Simulation summary

Ba2TaO3(BO3) (P21) was studied in DFT (r2SCAN), where its formation enthalpy equals -3.15 eV atom⁻¹.

Within r²SCAN+U, Fe2O3(OH) (C2/m, No. 12) is found to have a formation enthalpy of -1.34 eV atom⁻¹.

Within DFT (r2SCAN), Nb5Si4 (Cmce, No. 64) is found to have a formation enthalpy of -0.59 eV atom⁻¹.

Within optB86b-vdW, SnO (P63cm, No. 185) is found to have a formation enthalpy of -1.29 eV atom⁻¹. When SnO (P4/nmm) is measured, the formation enthalpy is -280.7 kJ/mol, or -1.455 eV/atom (298 K).

CaScPd6Ge (P21/m, No. 11) was studied in DFT (r2SCAN), where its formation enthalpy equals -0.77 eV atom⁻¹.

Within DFT-PBE, Cs2KVF6 (I4/mmm, No. 139) is found to have a formation enthalpy of -2.90 eV atom⁻¹.

Cs3PtI (R-3, No. 148) was studied in DFT-PBE, where its formation enthalpy equals -0.63 eV atom⁻¹.

GdScB4C4 (P4/m, No. 83) was studied in DFT (r2SCAN), where its formation enthalpy equals -0.47 eV atom⁻¹.

NaCrO2(SO4) (Ama2, No. 40) was studied in r²SCAN+U, where its formation enthalpy equals -1.72 eV atom⁻¹.

BaCrSe2 (Pnma, No. 62) was studied in DFT-PBE, where its formation enthalpy equals -1.18 eV atom⁻¹.

Within DFT (r2SCAN), Lu3Ru11B4 (P6/mmm, No. 191) is found to have a formation enthalpy of -0.28 eV atom⁻¹.

Within DFT (r2SCAN), Pr3MgAu5 (P63/mcm) is found to have a formation enthalpy of -0.78 eV atom⁻¹.

Within r²SCAN+rVV10, LiRuO3 (R3c, No. 161) is found to have a formation enthalpy of -1.50 eV atom⁻¹.

Within r²SCAN+U, CrTiCl3F3 (C2/c, No. 15) is found to have a formation enthalpy of -2.50 eV atom⁻¹.

Sr2AsF (Pmmn, No. 59) was studied in DFT (r2SCAN), where its formation enthalpy equals -2.26 eV atom⁻¹.

Within DFT (r2SCAN), Cs4Sn5 (I4mm, No. 107) is found to have a formation enthalpy of -0.26 eV atom⁻¹.

CsTlTiO4 (I-4, No. 82) was studied in DFT-PBE, where its formation enthalpy equals -1.87 eV atom⁻¹.

LuBe2CN (P3m1, No. 156) was studied in DFT (r2SCAN), where its formation enthalpy equals -0.85 eV atom⁻¹.

Tl3Mn3O3(BO3)2 (P321, No. 150) was studied in DFT (r2SCAN), where its formation enthalpy equals -1.82 eV atom⁻¹.

CsMgFeTe3 (Cmcm, No. 63) was studied in r²SCAN+rVV10, where its formation enthalpy equals -0.74 eV atom⁻¹.

HgCd2O3 (C2/m) was studied in DFT (r2SCAN), where its formation enthalpy equals -0.96 eV atom⁻¹.

Within DFT (r2SCAN), Ag2P2O7 (C2/m, No. 12) is found to have a formation enthalpy of -1.56 eV atom⁻¹.

Within DFT-PBE, La2CI2 (P-3m1, No. 164) is found to have a formation enthalpy of -0.89 eV atom⁻¹.

KNbF6 (P-31c, No. 163) was studied in DFT (r2SCAN), where its formation enthalpy equals -3.39 eV atom⁻¹.

Ti2Be2Al (P4/mbm, No. 127) was studied in DFT-PBE, where its formation enthalpy equals -0.27 eV atom⁻¹.

Within DFT-PBE, FeF4 (I41md) is found to have a formation enthalpy of -1.92 eV atom⁻¹.

MnHfBr6 (P-31c, No. 163) was studied in r²SCAN+U+rVV10, where its formation enthalpy equals -1.47 eV atom⁻¹.

Within DFT-PBE, OsAl (Pm-3m) is found to have a formation enthalpy of -0.37 eV atom⁻¹. In experiments on it, the formation enthalpy is -77 kJ/mol (powder, direct synthesis calorimetry).

Ca2MnVO6 (P21/c, No. 14) was studied in r²SCAN+U, where its formation enthalpy equals -2.75 eV atom⁻¹.

Within DFT-PBE, Ta3IrB6 (P21/m, No. 11) (NM calculation) is found to have a formation enthalpy of -0.54 eV atom⁻¹.

Within r²SCAN+rVV10, Y2O2Te (I4/mmm, No. 139) is found to have a formation enthalpy of -3.30 eV atom⁻¹.

Li9Ir4Ga5 (P-3m1, No. 164) was studied in DFT (r2SCAN), where its formation enthalpy equals -0.45 eV atom⁻¹.